Computed values

crystal	space group	system	method	remark	result	experimental value
rhombohedral ordered Ga0.25Al0.75As	R3m	-	OFR2	-	V/N 22.7 A^3/atom	-
triclinic CH2N4	P1	-	PET-OMAD-S+D3(BJ) (machine-learned potential)	-	lowest optical phonon frequency at Γ (imaginary shown as negative) 131.8 cm-1	-
α-Cl6W	-	at a pressure of 2 GPa	HSE06+D3	without LO-TO splitting	ω_max(Γ) 429 cm-1	Cl6W (R-3) at ambient pressure: highest zone-centre phonon = 409 cm⁻¹ (powder, 295 K, FT-Raman)
monoclinic K4Li4Se3Te	Pm	-	GGA-PBEsol	-	me* 0.26 m0	-
orthorhombic Br2F2KRb	Cmcm	-	SevenNet-0 (machine-learned potential)	-	maximum zone-centre vibrational frequency of the computational cell 302.7 cm-1; mixing energy relative to KBrF and RbBrF in the I4/mmm structure 3.840 meV/atom	-
Ga4NAs3	Amm2	-	r2SCAN-L	-	V/N 19.8 A^3/atom	-
CuBiOTe	P4/nmm	-1.5% uniaxial strain along [100]	PET-MAD-S 1.6 (machine-learned potential)	-	lowest optical phonon frequency at Γ (imaginary shown as negative) 40.07 cm-1	-
monoclinic AlGa2InSe3Te	Cm	-	r2SCAN+D3(BJ)	-	mean nearest-neighbour (NN) distance of gallium for a coordination number of 4 2.528 Å; mean nearest-neighbour (NN) distance of aluminum for a coordination number of 4 2.488 Å	-